Task: estimate the r2SCAN+U result for AgMnFeO4 (space group P2/c).
Answer: elastic shear modulus 27 GPa and E-modulus 75 GPa

Q: What does DFT (r2SCAN) give for the Ti8Tc3Ni5 (111) surface (space group Pm-3m)?
A: The E_surf is 2.35 J/m^2.

Q: What does r2SCAN+U give for CoMnO2(BO3) (space group C2)?
A: The enthalpy of formation is -1.86 eV atom⁻¹.

Task: estimate the G0W0 with the Bethe-Salpeter equation (from r2SCAN) result for Nb2O5 (space group C2) (remark: estimated for the indirect exciton, with the direct one at 3.29 eV).
Answer: calculated G0W0+BSE optical gap 2.73 eV
As measured, Nb2O5 (amorphous) has a band gap of 3.4 eV.

Q: What does r2SCAN+DMFT at 600 K with a fixed double counting, paramagnetic give for Sr2FeCo2NiP4 (space group P-4m2) (double counting: fixed, bands: r2scan, kelvin: 600)?
A: The paramagnetic DMFT band gap is 0.0 eV.

Task: estimate the DFT (r2SCAN) result for the (001) surface of LiLa4ScTiO10 (space group P21).
Answer: E_surf 0.95 J/m^2

Q: What does DFT (r2SCAN) give for Co6Ag3C (space group Fmmm)?
A: The theoretical density is 8.95 g/cc, the signed distance to the hull of all other phases (positive above) is 494 meV/atom, the E_coh is 3.96 eV atom⁻¹ and the density of states at the Fermi level is 0.62 per eV per atom.

Task: estimate the r2SCAN+U result for Cu5MnO4 (space group C2/m).
Answer: magnetic moment per atom 0.00 μ_B/atom

Q: What does DFT (r2SCAN) give for MnFe5Ge2 (space group I4/mmm)?
A: The enthalpy of formation is -0.08 eV atom⁻¹.

Q: What does DFT (r2SCAN) give for CaFeGe (space group P4/nmm)?
A: The mean atomic volume is 20.1 Å3/atom.

Q: What does DFT (r2SCAN) give for chalcopyrite-type LiPN2?
A: The incompressibility is 145 GPa.

Q: What does r2SCAN+rVV10 give for Ru2AgP3 (space group P21/m) (no spin)?
A: The enthalpy of formation is -0.50 eV atom⁻¹.

Task: estimate the DFT (r2SCAN) result for FeGa2Sn (space group I-4).
Answer: mean atomic volume 19.5 Å3/atom

Task: estimate the r2SCAN+rVV10 result for Tl2TeO6 (space group P2/c).
Answer: elastic shear modulus 41 GPa and E-modulus 110 GPa

Q: What does HSEsol give for 2D layered perovskite Cs3Sb2I9?
A: The mean atomic volume is 44.9 Å3/atom.
Experimentally, it has a volume of 46.04 Å³/atom (diffraction).

Q: What does PBEsol+DMFT at 600 K with a fixed double counting give for CaMn4Al6Si2 (space group Immm) (double counting: fixed, bands: pbesol, kelvin: 600)?
A: The magnetic-ion contribution to the states at the poorer edge of the DMFT gap (0 if there is no gap or a wide band sets it) is 0.00 %.